Simulation summary

With r2SCAN+rVV10, we obtain for a (110) slab of zincblende boron phosphide (film 9.6 angstroms in thickness) a theoretical min. direct gap of 1.778 eV. In experiments on BP (F-43m), the smallest direct gap is 4.25 eV (film, photo- and electroreflectance).
Calculations on a (101) slab of ZnTi (space group P4/mmm) (film 4.5 angstroms in thickness) with r²SCAN yield an electronic DOS in a window of about ±0.2 eV centered on the Fermi energy of 1.560 states/eV per atom.
With TM, we obtain for a V_Cu^{0} center in Zn2Cu4Y (space group I4/mmm) (28-atom host supercell, chemical potentials taken from the elemental phases) (remark: doubtful: it includes the strain energy of another functional's geometry) a formation energy E_f of 1.04 eV.
With HISS, we obtain for the (100) surface of SrNi2P2 (space group I4/mmm) (11.7 Å film) an electronic DOS in a window of about ±0.2 eV centered on the Fermi energy of 0.395 states/eV per atom.
Calculations on a (100) slab of SnSc3O (space group P4/mbm) (film 6.2 angstroms in thickness) with r²SCAN yield a work function φ of 2.67 eV.
With HSE, we obtain for a (100) slab of Al4Ni3Ti (space group I4/mmm) (film 7.7 angstroms in thickness) (remark: doubtful: it includes the strain energy of another functional's geometry) a surface energy of 1.79 J/m².
Calculations on a (11-20) slab of Ni2ZrLaGe2 (space group P-3m1) (film 8.3 angstroms in thickness) with HSE (remark: doubtful: it includes the strain energy of another functional's geometry) yield a surface energy of 1.68 J/m².
Calculations on Al2AuRh2MnTi2 (space group P-4m2) with TM yield an electronic DOS in a window of about ±0.4 eV centered on the Fermi energy of 0.402 states/eV per atom.
With optB86b-vdW, we obtain for TaZr2Ge6 (space group C222) (remark: doubtful: it includes the strain energy of another functional's geometry) an alloy formation enthalpy from the P6222 parent compounds ZrGe2 and TaGe2 of -10.59 meV per atom.
With HISS, we obtain for BiPd4P (space group Cm) a theoretical band gap of 0.00 eV.
Calculations on a Cu_Al^{0} center in Al3CuNb2 (space group R-3m) (calculated in a cell of 24 atoms) with GGA-PBEsol yield a theoretical energy gap between occupied and unoccupied states of 0.000 eV.
With PBEsol+D3(BJ), we obtain for a (11-20) slab of BeLiAs (space group P6_3mc) (film 5.8 angstroms in thickness) a theoretical min. direct gap of 1.076 eV.
With r²SCAN, we obtain for a Cu_Al center in zincblende aluminum antimonide (site fraction 1/27) (remark: doubtful: the moment doesn't fit the electron count, so bands are partly filled on this k-mesh) a theoretical widest DOS gap near the Fermi level EF of 1.219 eV and a theoretical energy gap between occupied and unoccupied states of 0.000 eV. In experiments on undoped AlSb (zincblende, F-43m), the band gap is 1.65 eV.
With MS0, we obtain for U3Al2Si3 (space group I4cm) (remark: doubtful: the result may owe much to the strain of another method's geometry) a near-EF spin polarization of 19.30 % and a largest local spin magnetic moment μ_spin of 1.732 μ_B.
With HSE03, we obtain for a (110) slab of GaMn2Ge (space group I4mm) (film 3.8 angstroms in thickness) an electronic DOS in a window of about ±0.2 eV centered on the Fermi energy of 0.414 states/eV per atom, a near-EF spin polarization of -5.73 % and a largest local spin magnetic moment μ_spin of 4.264 μ_B.
With GGA-PBEsol, we obtain for the (11-20) surface of Pt2CuIn4 (space group R-3m) (8.6 Å film) a surface energy of 0.98 J/m².
With r²SCAN, we obtain for S substituting for B (6-fold site) in Ru2B3 (space group P63/mmc) (1 in 24) an electronic DOS in a window of about ±0.4 eV centered on the Fermi energy of 0.274 states/eV per atom.
With PBEsol+SOC, we obtain for a (100) slab of Cr2YbSi2 (space group I4/mmm) (film 3.7 angstroms in thickness) (remark: 4f moments left out) an electronic DOS in a window of about ±0.2 eV centered on the Fermi energy of 1.000 states/eV per atom and a largest local spin magnetic moment μ_spin of 0.010 μ_B.
Calculations on TeSePtS6 (space group Cm) with GGA-PBEsol (remark: doubtful: it includes the strain energy of another functional's geometry) yield an alloy formation enthalpy from the C2/m parent compounds Te2PtS6 and Se2PtS6 of 22.01 meV per atom.
Calculations on a (10-10) slab of Cu4Ti3Si2 (space group P-62m) (film 15.7 angstroms in thickness) with vdW-DF3-opt2 yield a work function φ of 3.93 eV.
Calculations on CoIr4 (space group R-3m) with PET-OMat-S (machine-learned potential) yield a bulk elastic modulus of 295 GPa.
Calculations on a neutral Sn vacancy in SnGe14C (space group P3m1) (64-atom cell) with GGA-PBEsol yield an electronic DOS in a window of about ±0.4 eV centered on the Fermi energy of 0.180 states/eV per atom.
With r2SCAN+SOC, we obtain for CaNbIr2Zn (space group F222) an electronic DOS in a window of about ±0.4 eV centered on the Fermi energy of 0.497 states/eV per atom.
Calculations on a (11-20) slab of Cd2MgSTe2 (space group P3m1) (film 8.8 angstroms in thickness) with SG4 (remark: doubtful: it includes the strain energy of another functional's geometry) yield a surface energy of 0.24 J/m².